Computed values

Formula, Space group, Functional, Volume [Å³ per atom], measured
FeO, C2/c, r2SCAN meta-GGA, 11.6, "FeO (R-3m): volume = 10.05 Å³/atom (10 K, diffraction)"